Calculated properties

ordered Al0.75Ga0.25N [P3m1], +1.5% shear, axes [1-100] and [0001]; HSE06@PBE; theoretical bandgap 4.45 eV; vs measured: Al0.75Ga0.25N (alloy, wurtzite, P63mc): band gap 5.25 eV (film, 300 K, deep-UV photoluminescence)
rock-salt InP [Fm-3m]; rVV10 (remark: doubtful); mean Fermi speed 7.040 10⁵ m/s
YAu2Cd [Fm-3m], keeping the YAu2In lattice; r²SCAN (remark: without LO-TO splitting); highest optical phonon frequency at Γ 149 1/cm
V2MoRu [Fm-3m], at 6 GPa; SCAN; density of states within about 0.2 eV of the Fermi energy 0.391 states/eV per atom
Ba2VGaO5 [Ima2]; r²SCAN; largest atomic spin magnetic moment 1.820 μB
ordered Hf0.25Zr0.75S2 [P-4m2]; PBEsol; unit cell dimension a 4.359 Å; c-axis length 12.60 Å; calculated density 4.915 g/cm^3; mean NN distance 2.532 Å; d_min(Hf–first shell) 2.528 Å; longest Hf–X distance (X = first-shell neighbor) 2.528 Å
LuMgAlC2 [P-4m2]; PET-OMAD-S (machine-learned potential); softest optical mode frequency at q = 0 (negative if unstable) 133.7 1/cm
W2MoN3 [P3m1], +2% biaxial strain in the (0001) plane, other dimensions held; r²SCAN+rVV10; theoretical bandgap 0.00 eV
w-boron nitride, under biaxial strain of +1.5% in the (0001) plane, other dimensions fixed; PBE; theoretical bandgap 5.41 eV; vs measured: unstrained BN (hexagonal, P63/mmc): band gap 6.0 eV
zincblende magnesium telluride; PW91; arithmetic mean of the Voigt and Reuss shear moduli 13.00 GPa; modulus of elasticity (Hill average) 34.73 GPa; elastic constant C44 17.68 GPa; polycrystalline transverse sound velocity 1.896 km s⁻¹; θ_D^el 193.9 K
TaMoSe4, sheet, +2% uniaxial strain in its plane, at right angles to a shortest lattice vector, other dimensions held; LDA; density of states within about 0.2 eV of the Fermi energy 0.603 states/eV per atom; strain-induced change in total energy 3.617 meV per atom; 2D uniaxial stress σ (positive in tension) 1.988 N/m
HfSiO4 [Cmmm]; SCAN; average electron effective mass 0.54 m_0
Pt2AuAg [P2/m]; LDA; density of states within about 0.2 eV of the Fermi energy 0.472 states/eV per atom
KMnZr2F11 [P-1]; PBE+U; ΔH_f -3.79 eV/atom
Bi2Al4O9 [Pbam], +4.5% shear strain between [001] and [010]; PBEsol; mean NN distance 1.855 Å; d_min(O–first shell) 1.747 Å; longest O–X distance (X = first-shell neighbor) 2.168 Å
MgLiSn [F-43m]; PBE; density of states within about 0.2 eV of the Fermi energy 0.445 states/eV per atom; mean Fermi speed 8.308 10⁵ m/s; arithmetic mean of the Voigt and Reuss shear moduli 12.87 GPa; modulus of elasticity (Hill average) 34.24 GPa; elastic constant C11 48.01 GPa; elastic constant C12 26.33 GPa